Computed values

tetragonal Sr₂ScVO₆ (space group I4/m, tetragonal)
functional: PET-MAD-S 1.6+D3(BJ) (machine-learned potential)
average volume per atom: 12 Å³/atom

Si3C2Ge (space group P21)
functional: DFT (LDA)
average volume per atom: 13 Å³/atom

(111) cubic Be₃Mn surface (space group Pm-3m, cubic), film thickness 9.3 Å
functional: DFT-r2SCAN
net magnetic moment μ: 0.4 μ_B/atom

(100) tetragonal NdRh₂Si₂ surface (space group I4/mmm, tetragonal), film thickness 8.1 Å
functional: DFT-PBEsol
surface energy γ: 2.0 J m⁻²

triclinic In₂Al₅AsSb₆ (space group P1, triclinic), point defect Pb_{Al} (site 4 of 5), 1 in every 10 substituted
functional: PET-OMAD-S+D3(BJ) (machine-learned potential)
ΔE_sub: 0.9 eV

Mo2CoS4 (space group C2/m)
functional: PET-OMat-S (machine-learned potential)
average volume per atom: 15 Å³/atom
experiment: volume 15.82 Å³/atom (diffraction)

alpha-SnS, 2D form, 3 layers thick
functional: DFT (LDA)
remark: doubtful
computed VBM–CBM gap: 0.9 eV
experiment: SnS (orthorhombic monolayer, Pnma): optical gap 1.4 eV (monolayer, UV-visible absorption)

Li2O (space group Fm-3m), neutral Li vacancy, 48-atom cell
functional: DFT-PBEsol
remark: doubtful
total spin magnetic moment of the cell: 0.382 μB
highest spin magnetic moment among all atomic sites: 0.034 μB

MgZnO2 (space group Pmc21), (010) surface, 16.8 Å film
functional: PET-OMat-S+D3(BJ) (machine-learned potential)
surface energy γ: 1.5 J m⁻²

orthorhombic Ta₂WReS₈ (space group Pmm2, orthorhombic), neutral point defect V_{S} (next to 2 Ta and 1 W), 24-atom supercell, elemental reference states
functional: PBE+D3(BJ)
defect formation enthalpy ΔHf: 3.3 eV

(100) orthorhombic PtPdSi₂ surface (space group Pmn2₁, orthorhombic), film thickness 5.3 Å
functional: DFT-PBE
surface energy γ: 1.3 J m⁻²

trigonal Cd₃MgZn₂S₄Se₂ (space group P3m1, trigonal)
functional: SevenNet-0 (machine-learned potential)
average volume per atom: 25 Å³/atom

VMnAlB2 (space group Amm2), (010) surface, 4.4 Å film
functional: DFT-PBEsol
remark: doubtful
avg. NN distance rNN: 1.980 Å
vertical distance between the film's topmost and bottommost nuclei: 2.985 Å
separation of the closest pair of atoms: 1.720 Å

W2S3Te (space group Imm2), neutral S-on-W antisite (site 3 of 3), 24-atom cell, from the pure elements
functional: DFT-PBE
remark: doubtful: it includes the strain energy of another functional's geometry
defect formation enthalpy ΔHf: 5.6 eV

tetragonal MgHf₂N₃I (space group P4/mmm, tetragonal)
functional: DFT-PBEsol
remark: doubtful: it includes the strain energy of another functional's geometry
ΔHf: -1.4 eV per atom

monoclinic Ti₂GeSi₃ (space group P2, monoclinic), point defect Nb_{Ti} (next to 2 Ge and 8 Si), 6.25% Nb doping
functional: DFT-PBEsol
near-Fermi-level density of states (DOS, window half-width ≈ 0.4 eV): 0.327 states/eV per atom

monoclinic Ge₃Si₇ (space group C2, monoclinic), point defect P_{Ge} (site 1 of 2), 1 in every 9 substituted
functional: PET-MAD-S 1.6 (machine-learned potential)
ΔE_sub: 0.1 eV

monoclinic WMoS₄ (space group Cm, monoclinic), 2D form, 2 layers thick
functional: PBE+D3(BJ)
remark: doubtful
E_vac − E_VBM: 5.3 eV

(001) scheelite-type SrMoO₄ surface, film thickness 12.2 Å
functional: DFT-PBE
surface energy γ: 0.4 J m⁻²

RhSi, (010) film, about 9 Å thick
functional: DFT-r2SCAN
near-Fermi-level density of states (DOS, window half-width ≈ 0.2 eV): 0.281 states/eV per atom

CoSn2 (space group I4/mcm), (101) surface, 10.2 Å film
functional: DFT-PBE
work function φ: 4.3 eV

(100) tetragonal Ti₃NbN₄ surface (space group I4/mmm, tetragonal), film thickness 10.7 Å
functional: optB88-vdW
work function φ: 3.3 eV

monoclinic Ge₃Sb₂Se₆ (space group Cm, monoclinic), point defect Cd_{Sb} (site 1 of 2), 1 in every 6 substituted
functional: r2SCAN+rVV10
near-Fermi-level density of states (DOS, window half-width ≈ 0.4 eV): 0.107 states/eV per atom

monoclinic MnFeCoPd₃Ni₆ (space group Pm, monoclinic)
functional: DFT-PBEsol
near-Fermi-level density of states (DOS, window half-width ≈ 0.4 eV): 1.040 states/eV per atom
spin polarization near EF: -53.95 %
highest spin magnetic moment among all atomic sites: 3.433 μB
ΔE_mix vs. Pm MnFe₂Pd₃Ni₆ and Pm MnCo₂Pd₃Ni₆: 4.714 meV atom⁻¹

tetragonal BaSrTi₂O₆ (space group P4mm, tetragonal)
functional: DFT-PBE
lattice parameter a: 3.962 Å
unit-cell parameter c: 8.191 Å

rhombohedral AlGa₃SbAs₃ (space group R3m, rhombohedral)
functional: DFT-PBEsol
remark: doubtful: the gap is so narrow that the bands may be inverted
electron band mass: 0.03 m0

Sr2HfZrN4 (space group C2/m)
functional: DFT-PBEsol
separation of the closest pair of atoms: 2.242 Å

(110) cubic HfCoSi surface (space group F-43m, cubic), film thickness 10.2 Å
functional: DFT-PBE
net magnetic moment μ: 0.0 μ_B/atom

BaTiO3 (space group Pmm2), neutral Ba vacancy, under +1.5% of biaxial strain in the (100) plane, 30-atom cell
functional: DFT-PBEsol
remark: doubtful: the moment doesn't fit the electron count, so bands are partly filled on this k-mesh
total spin magnetic moment of the cell: 0.709 μB
highest spin magnetic moment among all atomic sites: 0.060 μB

orthorhombic WMoGe₂Si₂ (space group Cmmm, orthorhombic), neutral point defect V_{Ge}, 36-atom simulation cell
functional: DFT-PBE
near-Fermi-level density of states (DOS, window half-width ≈ 0.4 eV): 0.318 states/eV per atom

2H-SiC (space group P63mc), N substituting for C, 1 in 18
functional: DFT (LDA)
lattice parameter a: 3.057 Å
unit-cell parameter c: 4.993 Å
average distance from the impurity site to the 4 nearest atoms: 1.894 Å
change in average atomic volume: -0.412 %

Chevrel-phase Mo₆SnS₈, point defect Se_{S} (3-fold site), 6.25% Se doping
functional: DFT-PBEsol
lattice parameter a: 9.056 Å
unit-cell parameter c: 11.41 Å
average distance from the impurity site to the 3 nearest atoms: 2.490 Å
change in average atomic volume: 0.653 %